Crystal & Space group & Case & Method & Remark & Result & lab value \\
\hline
AlN & Fm-3m & - & PW91 & - & theoretical direct band gap 5.714 eV & AlN (F-43m): smallest direct gap = 5.93 eV (film, spectroscopic ellipsometry) \\
Cu$_{2}$MnGeO$_{4}$ & No. 7 & - & PBE+U & - & net spin moment 0.0 μB per atom & - \\
paraelectric LiNbO$_{3}$ & - & +1% uniaxial strain along [1-100] & optB88-vdW & doubtful & effective mass of electrons 0.57 mₑ & - \\
Ga2O3 & R-3 & - & GGA-PBE & - & theoretical direct band gap 3.002 eV & Ga2O3 (β, C2/m): smallest direct gap = 4.9 eV (ARPES) \\
TlAlH$_{4}$ & No. 119 & - & GGA-PBE & - & cell volume per atom 15 Å^3/atom & - \\
In$_{6}$PtGe$_{2}$O$_{9}$ & No. 225 & +1.5% biaxial strain in the (001) plane, other dimensions held & HSE06@PBE & - & theoretical energy band gap 2.1 eV & - \\
TiZrO4 & P-4m2 & - & GGA-PBEsol & - & formation energy per atom -3.2 eV per atom & TiZrO4 (Pbcn): formation enthalpy = -2024.1 kJ/mol (298 K) \\
ordered WSe$_{1.5}$Te$_{0.5}$ & No. 187 & P3m1 order with 15% unlike pairs & PET-OMat-S+D3(BJ) (machine-learned potential) & - & VRH shear modulus G 36.43 GPa; Young's modulus E in the Hill approximation 89.39 GPa; maximum phonon frequency at Γ (simulation cell) 300.0 cm^-1; energy relative to the P$\bar{3}$m1 ordering with 20% unlike pairs -1.228 meV per atom; polycrystalline Poisson's ratio ν (Hill average) 0.227 & - \\